Computed values

barium yttrium gold oxide (Ba2YAuO6) (space group Fm-3m, cubic) by r²SCAN => bulk over shear modulus 1.77, longitudinal sound speed 5.80 km/s, transverse sound speed 3.30 km/s, mean sound speed 3.66 km/s, Debye temperature 445 K, minimum lattice thermal conductivity 1.1 W/(m K)
BiCu3S4 (space group Pmn21) by r²SCAN => electrons per atom (filled shells, Bi 6s) 1.9, band centre from the Fermi level (filled shells, Bi 6s) -10.86 eV, electrons per atom (filled shells, Bi 6p) 2.3, electrons per atom (filled shells, Cu 3d) 9.6, band centre from the Fermi level (filled shells, Cu 3d) -2.44 eV, electrons per atom (filled shells, S 3p) 4.8
rhodium tin silicide (Rh4Sn3Si) (space group Pm, monoclinic) by r²SCAN => electrons per atom (filled shells, Rh 4d) 8.5, band centre from the Fermi level (filled shells, Rh 4d) -2.58 eV, electrons per atom (filled shells, Sn 5s) 1.4, band centre from the Fermi level (filled shells, Sn 5s) -7.71 eV, electrons per atom (filled shells, Sn 5p) 2.4, band centre from the Fermi level (filled shells, Sn 5p) -3.42 eV
Sr3BaP2Br2 (space group Cm, monoclinic) by r2SCAN+rVV10 => distance to the next valence band 0.01 eV
VP2O7 (space group P21/c, monoclinic) by r2SCAN+U => volume 12.8 Å³ per atom [experiment: VP2O7 (P21): volume = 12.38 Å³/atom (diffraction)]
K2Ti(O2)F4·H2O (space group P21/c, monoclinic) by r²SCAN => electrons per atom (filled shells, K 3p) 6.0, band centre from the valence band top (filled shells, K 3p) -11.86 eV, electrons per atom (filled shells, Ti 3d) 1.8, band centre from the valence band top (filled shells, Ti 3d) -4.30 eV, electrons per atom (filled shells, O 2p) 4.6, band centre from the valence band top (filled shells, O 2p) -3.64 eV
strontium cobalt silicide (SrCoSi2) (space group Cmcm, orthorhombic) by r²SCAN => quadrupole coupling size (Co) 30.6 MHz, highest NQR line (Co) 6.37 MHz, field gradient Vzz (Si) 3.09 ×10²¹ V/m², field gradient's asymmetry (Si) 0.25
(H3O)UVO6 (space group P21/c) by r2SCAN+rVV10 => volume 11.4 Å³ per atom
Na2AgCdCl5 (space group Cmc21) by r2SCAN+rVV10 => electron mass (along c) 0.39 m_e, electron mass (along a) 0.40 m_e, electron mass (along b) 0.42 m_e
Y6Ir5Ga7 (space group P63/mcm) by r²SCAN => states at the Fermi level 0.49 per eV per atom
Fr3O4At (space group Imm2, orthorhombic) by r2SCAN+rVV10 => electrons per atom (filled shells, O 2p) 5.0, band centre from the valence band top (filled shells, O 2p) -2.00 eV, electrons per atom (filled shells, At 6p) 2.2, band centre from the valence band top (filled shells, At 6p) -4.93 eV
cesium zinc titanium selenide (Cs2ZnTiSe4) (space group Fddd, orthorhombic) by r2SCAN+rVV10 => nearest neighbours (Ti–Se) 2.39 Å, nearest neighbours (Zn–Se) 2.46 Å, nearest neighbours (Cs–Se) 3.67 Å
cesium thorium tin telluride (Cs2ThSnTe4) (space group P2/m, monoclinic) by r2SCAN+rVV10 => field gradient Vzz (Th) -13.9 ×10²¹ V/m², field gradient's asymmetry (Th) 0.67, quadrupole coupling size (Th) 1048 MHz, highest NQR line (Th) 293 MHz, field gradient Vzz (Sn) 3.54 ×10²¹ V/m², field gradient's asymmetry (Sn) 0.03
zinc metasilicate (ZnSiO3) (space group Ibam, orthorhombic) by r²SCAN => field gradient Vzz (Zn) 6.58 ×10²¹ V/m², field gradient's asymmetry (Zn) 0.35, quadrupole coupling size (Zn) 19.4 MHz, highest NQR line (Zn) 5.69 MHz, field gradient Vzz (Si) -1.74 ×10²¹ V/m², field gradient's asymmetry (Si) 0.53
Ac2CoMnO6 (space group Fm-3m) by r2SCAN+U => mean Bader basin volume (Co) 8.0 Å³, mean Bader basin volume (Mn) 6.5 Å³, mean Bader basin volume (Ac) 19.7 Å³, mean Bader basin volume (O) 11.4 Å³
NH4Sb(PO4)F·H2O (space group P-1) by r2SCAN+rVV10 => quadrupole coupling size (Sb) 381 MHz, highest NQR line (Sb) 114 MHz, field gradient Vzz (P) 0.62 ×10²¹ V/m², field gradient's asymmetry (P) 0.17, field gradient Vzz (F) 12.6 ×10²¹ V/m², field gradient's asymmetry (F) 0.09